Experimentally, YB2 (P6/mmm) has a volume of 11.98 Å³/atom (diffraction). HSE predicts that AlB2-type YB₂ has a mean atomic volume of 12 Å^3/atom.

GGA-PBEsol gives rhombohedral Rh₂Pt₃ (space group R3̄m) a mean atomic volume of 14 Å^3/atom.

PET-MAD-S 1.6 (machine-learned potential) predicts that wurtzite BeTe has a mean atomic volume of 23 Å^3/atom.

GGA-PBEsol gives tetragonal Zn₆CTeCl₆ (space group P4/mmm) a mean atomic volume of 19 Å^3/atom.

Measurements on VO (Fm-3m) find a volume of 8.74 Å³/atom (diffraction). r²SCAN predicts that tetragonal VO (space group P4/nmm) has a mean atomic volume of 9 Å^3/atom.

GGA-PBEsol gives monoclinic TiSi₂O₆ (space group C2) (+3.6% uniaxial strain along [010]) a mean atomic volume of 15 Å^3/atom.

r²SCAN gives orthorhombic Eu₂Co₃RuSi₄ (space group C222) (+3% uniaxial strain along [010]) a mean atomic volume of 16 Å^3/atom.

r²SCAN predicts that trigonal Ta₂NbGe₃C₆ (space group P3m1) has a mean atomic volume of 13 Å^3/atom.

MACE-MPA-0 (machine-learned potential) predicts that orthorhombic LaCoIr (space group Imma) (at 20 GPa) has a mean atomic volume of 16 Å^3/atom.

GGA-PBEsol predicts that monoclinic CdTiSi₂O₇ (space group C2) has a mean atomic volume of 11 Å^3/atom.

GGA-PBEsol gives hexagonal PtAu₄In (space group P6̄m2) a mean atomic volume of 17 Å^3/atom.

GGA-PBEsol predicts that orthorhombic WAs (space group Pnma) (+1% biaxial strain in the (001) plane) has a mean atomic volume of 16 Å^3/atom.

GGA-PBEsol gives tetragonal Fe₂Co₃Pt₂Ni (space group I4̄m2) a mean atomic volume of 12 Å^3/atom.

EAM (force field) predicts that tetragonal WNi₈ (space group I4/mmm) has a mean atomic volume of 11 Å^3/atom.

LDA predicts that tetragonal SrCd₄Ge₃ (space group P4/mmm) has a mean atomic volume of 22 Å^3/atom.

rev-vdW-DF2 gives rhombohedral SnGeO₃ (space group R3̄) (-1% uniaxial strain along [11-20]) a mean atomic volume of 15 Å^3/atom.

PBEsol+D3(BJ) predicts that C5N4 (space group R3c) (at 2 GPa) has a mean atomic volume of 12 Å^3/atom.

PET-MAD-S 1.6 (machine-learned potential) gives trigonal GaAl₄BAs₆ (space group P3m1) a mean atomic volume of 21 Å^3/atom.

PET-OMat-S (machine-learned potential) predicts that cubic ErOs₂ (space group Fd3̄m) has a mean atomic volume of 18 Å^3/atom.

SevenNet-0 (machine-learned potential) predicts that Fe2PdMn6 (space group C2/m) (remark: not the ground state) has a mean atomic volume of 11 Å^3/atom.

r²SCAN predicts that orthorhombic Mg₃MnO₄ (space group Cmmm) (remark: not the ground state) has a mean atomic volume of 10 Å^3/atom.

r2SCAN+SOC predicts that Ti2WGe2 (space group P4/mbm) has a mean atomic volume of 15 Å^3/atom.

r²SCAN gives tetragonal CuAgAs₂N₄ (space group I4̄) a mean atomic volume of 12 Å^3/atom.

r2SCAN+D3(BJ) predicts that monoclinic InGaAl₄As₄P₂ (space group Cm) has a mean atomic volume of 23 Å^3/atom.